Calculated properties

PBE+D3(BJ) run on W3S4Se2 (space group Cm), Cl substituting for S (site 1 of 4), 5% Cl finished: calculated widest gap in the density of states around EF = 0.841 eV, calculated energy separation between the highest filled and lowest empty states = 0.000 eV
PBE+D3(BJ) run on NaSbSeTe (space group Pmn21), neutral Na vacancy, 32-atom cell (remark: doubtful: the k-points may have missed a band edge, or a crossing of bands) finished: calculated widest gap in the density of states around EF = 0.274 eV, calculated energy separation between the highest filled and lowest empty states = 0.000 eV
DFT-PBE run on rock-salt MgS (space group Fm-3m), As substituting for S, 1 in 27 finished: calculated widest gap in the density of states around EF = 1.961 eV, calculated energy separation between the highest filled and lowest empty states = 0.000 eV
DFT-r2SCAN run on 4H-silicon carbide (space group P6_3mc), B_Si (site 1 of 2), 25% B substitution finished: calculated widest gap in the density of states around EF = 0.726 eV, calculated energy separation between the highest filled and lowest empty states = 0.000 eV; vs experiment: undoped SiC (4H, P63mc): band gap 3.3 eV (indirect)
DFT-PBEsol run on SnSi5C6 (space group P3m1) finished: calculated widest gap in the density of states around EF = 0.773 eV, calculated energy separation between the highest filled and lowest empty states = 0.773 eV
r²SCAN+D3(BJ)-ATM run on MgZn3S3Te (space group P3m1), Sb_Te, on 1 of 4 sublattice sites (remark: doubtful: the moment doesn't fit the electron count, so bands are partly filled on this k-mesh) finished: calculated widest gap in the density of states around EF = 0.244 eV, calculated energy separation between the highest filled and lowest empty states = 0.000 eV
GFN1-xTB (tight binding) run on Ge3Si13 (space group Cm) finished: calculated widest gap in the density of states around EF = 0.438 eV, calculated energy separation between the highest filled and lowest empty states = 0.438 eV
DFT (LDA) run on trigonal selenium, neutral Cu_i, supercell size: 27 atoms finished: calculated widest gap in the density of states around EF = 0.221 eV, calculated energy separation between the highest filled and lowest empty states = 0.000 eV; vs experiment: undoped Se (P3121): band gap 1.8 eV (298 K)
HSE03 run on HfTiZr2O8 (space group C222) finished: calculated widest gap in the density of states around EF = 4.358 eV, calculated energy separation between the highest filled and lowest empty states = 4.358 eV
PBE0@PBE run on Sn2GeSe6 (space group C2/m), neutral Ge-on-Sn antisite, 27-atom cell finished: calculated widest gap in the density of states around EF = 1.146 eV, calculated energy separation between the highest filled and lowest empty states = 1.146 eV
HSE06@PBE run on SnSi3Ge4 (space group P-43m), neutral Sn_Ge, supercell size: 32 atoms finished: calculated widest gap in the density of states around EF = 0.679 eV, calculated energy separation between the highest filled and lowest empty states = 0.679 eV
DFT-HSE06 run on galena (lead sulfide) (space group Fm-3m), Se_S, on 1 of 16 sublattice sites finished: calculated widest gap in the density of states around EF = 0.928 eV, calculated energy separation between the highest filled and lowest empty states = 0.928 eV; vs experiment: undoped PbS (Fm-3m): band gap 0.41 eV (direct)
r²SCAN0 run on Mo2S3Se (space group P3m1), neutral V_S (site 2 of 3), supercell size: 24 atoms finished: calculated widest gap in the density of states around EF = 1.296 eV, calculated energy separation between the highest filled and lowest empty states = 1.296 eV; vs experiment: Mo2S3Se (alloy, P63/mmc): optical gap 1.79 eV (1 layer, photoluminescence)
DFT-PBEsol run on BaSrTi2O6 (space group R3m), Sn substituting for Ti (site 1 of 2), 1 in 6 finished: calculated widest gap in the density of states around EF = 2.021 eV, calculated energy separation between the highest filled and lowest empty states = 2.021 eV; vs experiment: Ba0.5Sr0.5TiO3 (alloy, Pm-3m): optical gap 3.05 eV (film, spin-coated at 5500 rpm on Si, annealed at 850 C, Tauc plot from reflectance)
DFT-r2SCAN run on Sc2GeSiO7 (space group Cm), N_O (site 3 of 5), 14.3% N substitution finished: calculated widest gap in the density of states around EF = 2.217 eV, calculated energy separation between the highest filled and lowest empty states = 1.401 eV
PBEsol0 run on GeSi3O8 (space group P2/m) finished: calculated widest gap in the density of states around EF = 6.247 eV, calculated energy separation between the highest filled and lowest empty states = 6.247 eV